{"formula": "Sc2SeS", "sg": "R-3m", "xc": "MS-PBEl", "density of states within about 0.2 eV of the Fermi level [states/eV per atom]": 0.478, "mean Fermi velocity [10⁵ m/s]": 4.054, "energy relative to the R3m structure [meV/atom]": 15.91}
{"formula": "Au4Sc", "sg": "I4/m, #87", "case": "+1.6% [110] uniaxial strain", "xc": "LDA", "density of states within about 0.2 eV of the Fermi level [states/eV per atom]": 0.287}
{"formula": "GaCaSi", "sg": "Imma, #74", "xc": "PBEsol", "density of states within about 0.2 eV of the Fermi level [states/eV per atom]": 0.355, "Drude plasma energy (mean over directions) [eV]": 5.624, "resistivity times mean free path, ρλ (mean over directions) [10⁻¹⁶ Ω m²]": 13.55}
{"formula": "PdCoSi4", "sg": "R-3m, #166", "xc": "PBEsol", "density of states within about 0.2 eV of the Fermi level [states/eV per atom]": 0.176, "shear modulus (Hill average) [GPa]": 51.13, "Young's modulus (Hill average) [GPa]": 139.1, "elastic constant C11 [GPa]": 245.6, "elastic constant C12 [GPa]": 116.5, "elastic constant C13 [GPa]": 130.8}
{"formula": "Au5MgSr", "sg": "I-4m2, #119", "xc": "r2SCAN", "density of states within about 0.2 eV of the Fermi level [states/eV per atom]": 0.345}
{"formula": "Cu2Sb-type AlMnGe", "case": "pressure: 15 GPa", "xc": "HSE06", "density of states within about 0.2 eV of the Fermi level [states/eV per atom]": 0.335, "spin polarisation near the Fermi level [%]": -29.54, "largest spin moment on one atom [μB]": 3.370, "experimental value": "AlMnGe (Cu2Sb type, P4/nmm) at ambient pressure: ordered moment = 1.7 μB (for Mn, M(I) site)"}
{"formula": "Hf2Si", "sg": "I4/mcm", "case": "+2% uniaxial strain along [110], other dimensions held", "xc": "r²SCAN+SOC", "density of states within about 0.2 eV of the Fermi level [states/eV per atom]": 0.333, "energy relative to the unstrained cell [meV/atom]": 6.188, "uniaxial stress, positive in tension [GPa]": 5.263}
{"formula": "ZnAgAu2", "sg": "P4mm, #99", "xc": "AM05", "density of states within about 0.2 eV of the Fermi level [states/eV per atom]": 0.264, "mean Fermi velocity [10⁵ m/s]": 11.49}
{"formula": "CuAg2", "sg": "P4/nmm, #129", "xc": "HSE06", "density of states within about 0.2 eV of the Fermi level [states/eV per atom]": 0.225}
{"formula": "NbSe2", "sg": "P6_3/mmc, #194", "xc": "PBEsol", "density of states within about 0.2 eV of the Fermi level [states/eV per atom]": 0.577, "Drude plasma energy (mean over directions) [eV]": 3.959, "Drude plasma energy (in the basal plane) [eV]": 4.561, "Drude plasma energy (along c) [eV]": 2.328, "resistivity times mean free path, ρλ (mean over directions) [10⁻¹⁶ Ω m²]": 15.77, "resistivity times mean free path, ρλ (in the basal plane) [10⁻¹⁶ Ω m²]": 12.44, "experimental value": "plasma energy = 1.21 eV (along c, from the integrated optical conductivity, on a single crystal), plasma energy = 2.71 eV (in the basal plane, from the integrated optical conductivity, on a single crystal), plasma energy = 1.21 eV (along c, conductivity sum rule to 8)"}
{"formula": "Sn9C", "sg": "R3m, #160", "xc": "vdW-DF3-opt1", "density of states within about 0.2 eV of the Fermi level [states/eV per atom]": 0.236}
{"formula": "rock-salt InSe", "xc": "r²SCAN+D4", "density of states within about 0.2 eV of the Fermi level [states/eV per atom]": 0.483, "mean Fermi velocity [10⁵ m/s]": 8.417}
{"formula": "Al3Ag2Ta", "sg": "P4mm, #99", "xc": "r2SCAN", "density of states within about 0.2 eV of the Fermi level [states/eV per atom]": 0.408}
{"formula": "WNb2B6", "sg": "R-3m, #166", "xc": "HSE06", "density of states within about 0.2 eV of the Fermi level [states/eV per atom]": 0.342, "shear modulus (Hill average) [GPa]": 190.6, "Young's modulus (Hill average) [GPa]": 475.3, "elastic constant C11 [GPa]": 632.3, "elastic constant C12 [GPa]": 139.5, "elastic constant C13 [GPa]": 232.4}
{"formula": "HfTe", "sg": "P-6m2", "case": "at 8 GPa", "xc": "LAK", "density of states within about 0.2 eV of the Fermi level [states/eV per atom]": 0.099}
{"formula": "Zn4ScBa", "sg": "Pmmm, #47", "xc": "SOGGA11", "density of states within about 0.2 eV of the Fermi level [states/eV per atom]": 0.792}
{"formula": "SnCd2Mg", "sg": "P4/mmm, #123", "case": "cell parameters taken from MgAg2Sn", "xc": "PBEsol", "density of states within about 0.2 eV of the Fermi level [states/eV per atom]": 0.335, "mean Fermi velocity [10⁵ m/s]": 12.47, "Drude plasma energy (mean over directions) [eV]": 9.314, "Drude plasma energy (in the basal plane) [eV]": 9.174, "Drude plasma energy (along c) [eV]": 9.588, "resistivity times mean free path, ρλ (mean over directions) [10⁻¹⁶ Ω m²]": 8.106}
{"formula": "ZnNiGe", "sg": "Imma, #74", "xc": "LDA", "density of states within about 0.2 eV of the Fermi level [states/eV per atom]": 0.528}
{"formula": "WTi2", "sg": "P-3m1, #164", "xc": "SCAN", "density of states within about 0.2 eV of the Fermi level [states/eV per atom]": 1.298, "mean Fermi velocity [10⁵ m/s]": 2.857}
{"formula": "MgCoNi2C", "sg": "P4/mmm", "xc": "HSE06", "density of states within about 0.2 eV of the Fermi level [states/eV per atom]": 0.326}
{"formula": "CuSnBi", "sg": "P63mc", "case": "at 2 GPa", "xc": "WC", "density of states within about 0.2 eV of the Fermi level [states/eV per atom]": 0.425}
{"formula": "Pt3Fe2Mn", "sg": "P4/mmm, #123", "xc": "vdW-DF-C09", "remark": "not the ground state", "density of states within about 0.2 eV of the Fermi level [states/eV per atom]": 0.913, "spin polarisation near the Fermi level [%]": -54.33, "largest spin moment on one atom [μB]": 3.670}
{"formula": "Al3Ag", "sg": "Pmmm, #47", "xc": "SCAN", "density of states within about 0.2 eV of the Fermi level [states/eV per atom]": 0.315}
{"formula": "CdI2-type ZrTe2", "case": "+1% [11-20] uniaxial strain", "xc": "r2SCAN", "density of states within about 0.2 eV of the Fermi level [states/eV per atom]": 0.209, "mean Fermi velocity [10⁵ m/s]": 3.822}